Within LDA, tetragonal HgPbS2 (space group P-4m2) is found to have an average volume per atom of 29 Å3/atom.
Within PBEsol, Ra4SO3 (space group C2/m) is found to have an average volume per atom of 26 Å3/atom.
K2ZnSiTe4 (space group I-42m) was studied in PBEsol, where its average volume per atom equals 30 Å3/atom.
Within PET-OMat-S (machine-learned potential), Sr2AuAs (space group R-3m) is found to have an average volume per atom of 33 Å3/atom.
NiAuBi2 (space group P-3m1) was studied in PBEsol, where its average volume per atom equals 22 Å3/atom.
tetragonal CaRhSn (space group P4/nmm) was studied in PBEsol, where its average volume per atom equals 23 Å3/atom.
tetragonal GaAl2P2As (space group I-4m2) (+3% (001) biaxial strain) was studied in r2SCAN, where its average volume per atom equals 22 Å3/atom.
orthorhombic BaSrCaSiCl2 (space group Imm2) was studied in PET-OMat-S (machine-learned potential), where its average volume per atom equals 33 Å3/atom.
Within OFR2, Al2Sn2Se3S (space group Fmm2) is found to have an average volume per atom of 25 Å3/atom.
ErScO2 (space group R-3m) was studied in HSE06, where its average volume per atom equals 17 Å3/atom.
Within HSE06, monoclinic Pb4Ge3Sn (space group Cm) is found to have an average volume per atom of 31 Å3/atom.
tetragonal HfMoNi2Ge4 (space group P4mm) was studied in r2SCAN, where its average volume per atom equals 15 Å3/atom.
AlBN2 (space group P-4m2) (at 7.5 GPa) was studied in r2SCAN-L, where its average volume per atom equals 8 Å3/atom.
Sn7S2Se2Te3 (space group C2/m) was studied in r2SCAN, where its average volume per atom equals 29 Å3/atom.
tetragonal MgZnO2 (space group P4/nmm) (4/4 superlattice) was studied in PBEsol, where its average volume per atom equals 10 Å3/atom.
Experiment gives unstrained K2AgSb (C2221) a volume of 33.97 Å³/atom (diffraction). Within PBEsol, orthorhombic K2AgSb (space group Cmcm) (ε_[100] = -2.25%, uniaxial) is found to have an average volume per atom of 33 Å3/atom.
Within LDA, rhombohedral KBrF6 (space group R-3m) is found to have an average volume per atom of 13 Å3/atom.
Within WC, RuSn (space group Pm-3m) is found to have an average volume per atom of 16 Å3/atom.
In experiments on unstrained CoSi2 (Fm-3m), the volume is 12.87 Å³/atom (diffraction). Within PET-OMAD-S (machine-learned potential), fluorite-type CoSi2 (space group Fm-3m) (+2% (001) biaxial strain) is found to have an average volume per atom of 13 Å3/atom.
rhombohedral Mg4SeTe3 (space group R3m) was studied in HISS, where its average volume per atom equals 32 Å3/atom.
Within r2SCAN-L, YPdAu4 (space group R3m) is found to have an average volume per atom of 19 Å3/atom.
Within PET-OMat-S (machine-learned potential), triclinic MgZn3Ge4As8 (space group P1) is found to have an average volume per atom of 24 Å3/atom.
La2AgCuSi2 (space group P-6m2) was studied in SCAN, where its average volume per atom equals 22 Å3/atom.
Within r2SCAN, trigonal NaLuTe2 (space group P-3m1) is found to have an average volume per atom of 31 Å3/atom.